HfGeO₄ (hafnium germanate) in P4/nbm, no. 125, Y dopant on a Hf site, substitution level 1/8 | HSE06 | theoretical largest energy gap near the Fermi level: 5.595 eV | theoretical E_gap (HOMO-LUMO): 0.000 eV | net spin magnetic moment per cell: 1 μ_B | maximum local spin moment: 0.050 μ_B
Ba1 Mg1 O8 Si2 Sr2 in P3̄m1, no. 164, In dopant on a Si site, substitution level 1/6 | RS-DDH (remark: doubtful) | theoretical largest energy gap near the Fermi level: 3.572 eV
Cu2 Lu1 O2 Sc1 Se2 in P4mm, no. 99, Hf dopant on a Lu site, substitution level 1/4 | BLYP | theoretical largest energy gap near the Fermi level: 1.232 eV | theoretical E_gap (HOMO-LUMO): 0.000 eV
Cd2 Mg3 Te6 Zn1 in P4̄m2, no. 115, Sb dopant on a Te site (site 2 of 3), substitution level 1/24 | HSE06 (remark: doubtful) | theoretical largest energy gap near the Fermi level: 1.552 eV | net spin magnetic moment per cell: 1 μ_B | maximum local spin moment: 0.336 μ_B
Cd4 Hg3 Te7 in Cm, no. 8 | HISS | theoretical largest energy gap near the Fermi level: 0.947 eV | theoretical E_gap (HOMO-LUMO): 0.947 eV
B2 Li2 S5 in Cmcm, no. 63, Bi dopant on a S site (site 1 of 3), substitution level 1/30 | HSE06 | theoretical largest energy gap near the Fermi level: 1.334 eV | theoretical E_gap (HOMO-LUMO): 1.334 eV | net spin magnetic moment per cell: 1 μ_B | maximum local spin moment: 0.173 μ_B
Cd3 Mg1 O6 Zn2 in Cm, no. 8, neutral O vacancy defect (site 6 of 6), periodic cell with 24 atoms | RS-DDH | theoretical largest energy gap near the Fermi level: 1.876 eV | theoretical E_gap (HOMO-LUMO): 1.876 eV
cubic barium stannate, Er dopant on a Ba site, substitution level 1/8 | PBEsol (remark: doubtful) | theoretical largest energy gap near the Fermi level: 0.845 eV; vs experiment: undoped BaSnO3 (perovskite, Pm-3m): band gap = 3.1 eV
Cu2 Rb2 Te4 Ti1 in C222, no. 21, Se dopant on a Te site, substitution level 1/16 | r2SCAN+rVV10 | theoretical largest energy gap near the Fermi level: 1.151 eV | theoretical E_gap (HOMO-LUMO): 1.151 eV
Ag2 As2 Rb4 S7 Se1 in P1, no. 1, dopants on nearby sites | HSE06 | theoretical largest energy gap near the Fermi level: 2.431 eV | theoretical E_gap (HOMO-LUMO): 2.431 eV | defect–defect interaction energy (negative if attractive): 0.004 eV
Ag2 Fe1 Se4 Sn1 in Pmn2₁, no. 31 | TM | theoretical largest energy gap near the Fermi level: 0.215 eV | theoretical E_gap (HOMO-LUMO): 0.215 eV
WMo2S5Te in P3m1 | HSE06 | theoretical largest energy gap near the Fermi level: 0.316 eV | theoretical E_gap (HOMO-LUMO): 0.316 eV
ordered ZnS₀.₂Se₀.₈ in I4̄, no. 82, I dopant on a Se site, substitution level 1/16 | HSE06 | theoretical largest energy gap near the Fermi level: 2.455 eV | theoretical E_gap (HOMO-LUMO): 0.000 eV; vs experiment: ZnS0.2Se0.8 (P63mc): band gap = 2.84 eV (nanostructure, UV-vis absorption edge)
Ge1 Pd1 Se3 in C2/m, no. 12, I dopant on a Se site (site 1 of 3), substitution level 1/18 | HSE06 | theoretical largest energy gap near the Fermi level: 1.503 eV | theoretical E_gap (HOMO-LUMO): 0.000 eV
K3 Nb2 O9 Ta1 in Pm, no. 6, S dopant on an O site (site 3 of 9), substitution level 1/18 | GW (G₀W₀@r2SCAN) | theoretical largest energy gap near the Fermi level: 3.174 eV | theoretical E_gap (HOMO-LUMO): 3.174 eV
Ba2 La1 O6 Sb1 in C2/m, no. 12 | HSE06 | theoretical largest energy gap near the Fermi level: 5.799 eV | theoretical E_gap (HOMO-LUMO): 5.799 eV
As1 Na1 Ni1 O4 in R3̄, no. 148 | HISS | theoretical largest energy gap near the Fermi level: 5.530 eV | theoretical E_gap (HOMO-LUMO): 5.530 eV | maximum local spin moment: 1.774 μ_B
SiO2 in P212121 | HSE06 | theoretical largest energy gap near the Fermi level: 7.505 eV | theoretical E_gap (HOMO-LUMO): 7.505 eV; vs experiment: SiO2 (P3221): optical gap = 8.5 eV (the onset of absorption, not the exciton's peak, at 80 K, by optical absorption, on a single crystal)
chalcopyrite CuBS₂ | mBEEF | theoretical largest energy gap near the Fermi level: 2.161 eV | theoretical E_gap (HOMO-LUMO): 2.161 eV; vs experiment: band gap = 3.61 eV (powder, UV-Vis diffuse reflectance)
Hg3Zn5S7Se in P3m1, neutral Zn vacancy (site 5 of 5), 48-atom cell | CAM-B3LYP (remark: doubtful: the run may have ended in a false, metastable or unconverged electronic or spin state) | theoretical largest energy gap near the Fermi level: 2.085 eV | theoretical E_gap (HOMO-LUMO): 0.000 eV | net spin magnetic moment per cell: 0.000 μ_B | maximum local spin moment: 0.122 μ_B
Ga7AlAs8 in Fmm2 | TASK | theoretical largest energy gap near the Fermi level: 1.769 eV | theoretical E_gap (HOMO-LUMO): 1.769 eV
LiNbO3-type magnesium titanate, Zn dopant on a Mg site, substitution level 1/8 | PBEsol | theoretical largest energy gap near the Fermi level: 3.314 eV | theoretical E_gap (HOMO-LUMO): 3.314 eV; vs experiment: undoped MgTiO3 (R-3): band gap = 3.7 eV (298 K)
Ba1 Br2 O6 in C2/c, no. 15 | HSE06 | theoretical largest energy gap near the Fermi level: 6.170 eV | theoretical E_gap (HOMO-LUMO): 6.170 eV
Cu1 I2 O6 in P2₁, no. 4, S dopant on an O site (site 3 of 6), substitution level 1/24 | r2SCAN | theoretical largest energy gap near the Fermi level: 1.022 eV | theoretical E_gap (HOMO-LUMO): 1.022 eV